First-principles data

Within r2SCAN+U, NaMn2O4 (space group Pm) is found to have a net magnetic moment of 0.00 μB/atom.
Mg2Ni4GeO8 (space group I4/mmm) was studied in GGA-PBEsol, where its formation energy equals -1.47 eV/atom.
Within GGA-PBE, Nb2Ir2BeGa2 (space group I-42d) is found to have a calculated least direct gap of 0.69 eV.
Within HSE06 hybrid DFT, Ag3F2 (space group I4/mmm) is found to have a formation energy of -0.85 eV/atom.
Within r2SCAN meta-GGA, Ra3FeRuO7 (space group I4mm) is found to have a density of 8.47 g/cm³, an energy above competing phases of 41 meV/atom, a cohesive energy of 5.10 eV/atom and a states at Fermi level of 0.09 per eV per atom.
Within r2SCAN meta-GGA, Cs5AuSn4 (space group I-4) is found to have a volume of 49.4 Å³/atom.
Within r2SCAN meta-GGA, Ca2Ni3S2 (space group R-3m) is found to have a density of 4.00 g/cm³, a cohesive energy of 4.35 eV/atom and a states at Fermi level of 0.102 per eV per atom.
Within r2SCAN meta-GGA, LiMnO2 (space group Pmmn) is found to have a formation energy of -2.19 eV/atom. As measured, LiMnO2 (Pmmn) has a formation enthalpy of -839.4 kJ/mol (powder, 300 K).
Rb3Cr2H9 (space group R3m) was studied in r2SCAN meta-GGA, where its volume equals 16.1 Å³/atom.
Within r2SCAN+D4, Te7SCl2 (space group P1) is found to have a formation energy of -0.13 eV/atom.
BeSe (space group P63/mmc) was studied in derived from diffusion Monte Carlo on cohesion (with LDA's fixed nodes, against r2SCAN), where its lowering of the cohesive energy by diffusion Monte Carlo equals 0.17 eV per atom.
LiFe2F6 (space group I212121) was studied in r2SCAN+U, where its volume equals 15.3 Å³/atom. Experiment gives LiFe2F6 (P42nm) a volume of 11.34 Å³/atom (diffraction).
Within PBEsol, for the best-conducting or the mean polarisation, NdSbTe (space group P4/nmm) (wavelength: 633, thickness: 10) is found to have an energy of the lowest plasmon for the best-conducting or the mean polarisation of 15.35 eV.
Within r2SCAN+rVV10, Sr2LaInSe4 (space group Cmmm) is found to have a volume of 30.9 Å³/atom.
Within r2SCANh, wolframite InTaO4 (space group P2/c) is found to have a net magnetic moment of 0.00 μB/atom.
Within r2SCAN+rVV10, Li2GeO3 (space group Cmc21) is found to have a volume of 10.4 Å³/atom. As measured, it has a volume of 10.66 Å³/atom (diffraction).
SiH2Se (space group Pnna) was studied in r2SCAN+D4, where its formation energy equals -0.21 eV/atom.
NiIr5Si2 (space group Fmm2) was studied in r2SCAN meta-GGA, where its net magnetic moment equals 0.15 μB/atom.
Mn5O8 (space group C2/m) was studied in PBEsol+DMFT at 600 K, paramagnetic, where its largest instantaneous local moment along one axis by DMFT equals 4.83 μB, its paramagnet's largest lasting local moment along one axis by DMFT equals 4.8 μB and its gap of the paramagnet by DMFT equals 2.6 eV.
Within r2SCAN+U+rVV10, MnTcCl5 (space group C2/m) is found to have a net magnetic moment of 0.00 μB/atom.
LuCuB5O10 (space group Ibam) was studied in r2SCAN meta-GGA (remark: the magnetic order is undecided), where its net magnetic moment equals 0.06 μB/atom.
cubic perovskite BaZrO3 was studied in derived from diffusion Monte Carlo on cohesion (with LDA's fixed nodes, against r2SCAN+rVV10), where its lowering of the cohesive energy by diffusion Monte Carlo equals 0.17 eV per atom.
Within diffusion Monte Carlo on cohesion (with LDA's fixed nodes), NH4F-III is found to have a cohesive energy by diffusion Monte Carlo of 3.44 eV per atom.
Within r2SCAN meta-GGA, Na2RuTaO6 (space group P21/c) is found to have a formation energy of -2.13 eV/atom.